DFT results

Calculations on the neutral point defect He_{i} in trigonal CaPb2Te3 [P-3m1] (24-atom supercell) with DFT-r2SCAN yield a calculated maximum bandgap in the neighbourhood of the Fermi energy of 1.537 eV and a calculated energy gap between occupied and unoccupied states of 1.537 eV. Calculations on triclinic PdSi15O32 [P1] with DFT-HSE06 (remark: doubtful: the cell isn't fully relaxed) yield a calculated maximum bandgap in the neighbourhood of the Fermi energy of 2.544 eV, a calculated energy gap between occupied and unoccupied states of 2.152 eV and a maximum local spin moment of 0.778 μB. Calculations on rhombohedral ZnGeSn2O6 [R3] with DFT-HSE06 yield a calculated maximum bandgap in the neighbourhood of the Fermi energy of 2.108 eV and a calculated energy gap between occupied and unoccupied states of 2.108 eV. As measured, Ba2BiTaO6 (R-3) has a band gap of 3.2 eV (film, 40 nm, optical absorption). With vdW-DF-C09, we obtain for the point defect Ge_{Ta} in monoclinic Ba2BiTaO6 (1/4 substitution) (remark: doubtful: the moment doesn't fit the electron count, so bands are partly filled on this k-mesh) a calculated maximum bandgap in the neighbourhood of the Fermi energy of 1.877 eV and a calculated energy gap between occupied and unoccupied states of 0.000 eV. In the lab, undoped Tl2Hg3Se4 (C2/c) shows an optical gap of 1.57 eV (at an unstated temperature). Calculations on the point defect In_{Tl} in monoclinic Tl2Hg3Se4 [C2/c] (1/8 substitution) with r²SCANh yield a calculated maximum bandgap in the neighbourhood of the Fermi energy of 1.814 eV and a calculated energy gap between occupied and unoccupied states of 1.814 eV. With DFT-HSE06, we obtain for a neutral He interstitial in KAgHfF6 [P312] (27-atom cell) a calculated maximum bandgap in the neighbourhood of the Fermi energy of 5.412 eV and a calculated energy gap between occupied and unoccupied states of 5.412 eV. Experimentally, BaGe2 (Pnma) has a band gap of 1.0 eV (orthorhombic). With rMS-RPBEl, we obtain for orthorhombic BaGe2 a calculated maximum bandgap in the neighbourhood of the Fermi energy of 0.683 eV and a calculated energy gap between occupied and unoccupied states of 0.683 eV. With DFT-r2SCAN, we obtain for the point defect Te_{As} (site 1 of 2) in monoclinic Ga3P2As [Pm] (25% Te doping) a calculated maximum bandgap in the neighbourhood of the Fermi energy of 1.424 eV and a calculated energy gap between occupied and unoccupied states of 0.000 eV. Calculations on the point defect Au_{Hg} (site 1 of 3) in monoclinic BeHg5Te6 [Cm] (1/15 substitution) with DFT-HSE06 yield a calculated maximum bandgap in the neighbourhood of the Fermi energy of 0.343 eV and a calculated energy gap between occupied and unoccupied states of 0.000 eV. With DFT (LDA), we obtain for the neutral point defect Pd_{i} in trigonal K2PdF6 [P-3m1] (27-atom supercell) a calculated maximum bandgap in the neighbourhood of the Fermi energy of 0.636 eV and a calculated energy gap between occupied and unoccupied states of 0.518 eV. With DFT-HSE06, we obtain for the point defect Se_{W} in monoclinic WAlO4 [C2/m] (1/6 substitution) a calculated maximum bandgap in the neighbourhood of the Fermi energy of 2.410 eV and a calculated energy gap between occupied and unoccupied states of 2.410 eV. Calculations on trigonal In2Al4P5As [P3m1] with DFT-r2SCAN yield a calculated maximum bandgap in the neighbourhood of the Fermi energy of 1.727 eV and a calculated energy gap between occupied and unoccupied states of 1.727 eV.